DFT results

InAl<sub>3</sub>As<sub>4</sub> [#156] / GGA-PBEsol (remark: without LO-TO splitting) / maximum zone-center phonon frequency (no LO-TO splitting) 368 cm⁻¹
Ir<sub>2</sub>NiGa [#123] / HSE06 hybrid DFT (remark: without LO-TO splitting) / maximum zone-center phonon frequency (no LO-TO splitting) 262 cm⁻¹
Ga2SiSe [I-42d] / GGA-PBEsol (remark: without LO-TO splitting) / maximum zone-center phonon frequency (no LO-TO splitting) 407 cm⁻¹
sulfur dioxide [#26] / rVV10 (remark: without LO-TO splitting) / maximum zone-center phonon frequency (no LO-TO splitting) 1163 cm⁻¹; vs measured: SO2 (Aea2): highest zone-centre phonon = 1322 cm⁻¹ (infrared absorption)
chromium(II) selenide [#194] / HSE06 hybrid DFT (remark: not the ground state; without LO-TO splitting) / maximum zone-center phonon frequency (no LO-TO splitting) 247 cm⁻¹
Bi<sub>2</sub>Si<sub>2</sub>O<sub>7</sub> [#12], at 6 GPa / GGA-PBEsol (remark: without LO-TO splitting) / maximum zone-center phonon frequency (no LO-TO splitting) 1016 cm⁻¹
MgCdZn<sub>5</sub>Te<sub>7</sub> [#160] / HSE06 hybrid DFT (remark: without LO-TO splitting) / maximum zone-center phonon frequency (no LO-TO splitting) 286 cm⁻¹
InGa2AlSb4 [P3m1] / GGA-PBEsol (remark: without LO-TO splitting) / maximum zone-center phonon frequency (no LO-TO splitting) 311 cm⁻¹
CaAuO2 [C2/m], on the lattice of SrAuO2 / GGA-PBEsol (remark: without LO-TO splitting) / maximum zone-center phonon frequency (no LO-TO splitting) 555 cm⁻¹
K<sub>2</sub>YbCl<sub>4</sub> [#139] / r2SCAN meta-GGA (remark: without LO-TO splitting) / maximum zone-center phonon frequency (no LO-TO splitting) 272 cm⁻¹
ScZrCoZn [#99] / GGA-PBEsol (remark: without LO-TO splitting) / maximum zone-center phonon frequency (no LO-TO splitting) 239 cm⁻¹
silver gallium selenide [#166] / HSE06 hybrid DFT (remark: without LO-TO splitting) / maximum zone-center phonon frequency (no LO-TO splitting) 219 cm⁻¹; vs measured: AgGaSe2 (I-42d): highest zone-centre phonon = 254.8 cm⁻¹ (Raman scattering)
NiPt [#166] / GGA-PBEsol (remark: without LO-TO splitting) / maximum zone-center phonon frequency (no LO-TO splitting) 282 cm⁻¹
Zr3ScV4Ge4 [I4mm] / GGA-PBEsol (remark: without LO-TO splitting) / maximum zone-center phonon frequency (no LO-TO splitting) 304 cm⁻¹
Cs2Ga2As2O [C2/m], +6.75% shear strain between [100] and [010] / PBE0 (remark: without LO-TO splitting) / maximum zone-center phonon frequency (no LO-TO splitting) 648 cm⁻¹
Co<sub>2</sub>HfSi<sub>2</sub> [#139], +2.4% shear strain between [100] and [001] / HISS (remark: without LO-TO splitting) / maximum zone-center phonon frequency (no LO-TO splitting) 542 cm⁻¹
vanadium digermanide [#139] / GGA-PBEsol (remark: without LO-TO splitting) / maximum zone-center phonon frequency (no LO-TO splitting) 245 cm⁻¹
gray selenium, -2.25% biaxial strain in the (10-10) plane / r2SCAN+D3(BJ) (remark: without LO-TO splitting) / maximum zone-center phonon frequency (no LO-TO splitting) 239 cm⁻¹; vs measured: unstrained Se (trigonal, P3121): highest zone-centre phonon = 29.5 meV, or 238 cm⁻¹ (A1 mode, Raman)
PdCoSi2 [P21] / GGA-PBEsol (remark: without LO-TO splitting) / maximum zone-center phonon frequency (no LO-TO splitting) 377 cm⁻¹
Mg<sub>2</sub>CdZnO<sub>4</sub> [#47] / GGA-PBEsol (remark: without LO-TO splitting) / maximum zone-center phonon frequency (no LO-TO splitting) 544 cm⁻¹
Ru<sub>2</sub>Ni [#15] / PET-OMat-S (machine-learned potential) (remark: without LO-TO splitting) / maximum zone-center phonon frequency (no LO-TO splitting) 257 cm⁻¹
Ba2NH [P-3m1] / vdW-DF2 (remark: without LO-TO splitting) / maximum zone-center phonon frequency (no LO-TO splitting) 655 cm⁻¹
K2HgSnSe4 [I-42m], -1.5% biaxial strain in the (001) plane / r2SCAN meta-GGA (remark: without LO-TO splitting) / maximum zone-center phonon frequency (no LO-TO splitting) 240 cm⁻¹
Ta<sub>2</sub>Mo<sub>3</sub> [#139], on the lattice of W2Mo3 / r2SCAN meta-GGA (remark: without LO-TO splitting) / maximum zone-center phonon frequency (no LO-TO splitting) 283 cm⁻¹
AlBN<sub>2</sub> [#31] / GGA-PBEsol (remark: without LO-TO splitting) / maximum zone-center phonon frequency (no LO-TO splitting) 993 cm⁻¹
Nb<sub>3</sub>Pt<sub>2</sub> [#139] / HSE06 hybrid DFT (remark: without LO-TO splitting) / maximum zone-center phonon frequency (no LO-TO splitting) 244 cm⁻¹
MnGa [Pm-3m] / GGA-PBEsol (remark: without LO-TO splitting) / maximum zone-center phonon frequency (no LO-TO splitting) 263 cm⁻¹
SnGe6Si [P3m1] / GGA-PBEsol (remark: without LO-TO splitting) / maximum zone-center phonon frequency (no LO-TO splitting) 359 cm⁻¹
AgCuF<sub>6</sub> [#148], +2.4% biaxial strain in the (11-20) plane, other dimensions held / r2SCAN meta-GGA (remark: without LO-TO splitting) / maximum zone-center phonon frequency (no LO-TO splitting) 507 cm⁻¹
InAl<sub>3</sub>AsBi<sub>3</sub> [#38] / BEEF-vdW (remark: without LO-TO splitting) / maximum zone-center phonon frequency (no LO-TO splitting) 303 cm⁻¹
NbPtCu<sub>4</sub> [#216] / MACE-MPA-0 (machine-learned potential) (remark: without LO-TO splitting) / maximum zone-center phonon frequency (no LO-TO splitting) 321 cm⁻¹
Mg<sub>3</sub>RhGa<sub>2</sub> [#71] / HSEsol (remark: doubtful: it relaxed to a cell whose proportions differ from the given one's by over 8%; without LO-TO splitting) / maximum zone-center phonon frequency (no LO-TO splitting) 299 cm⁻¹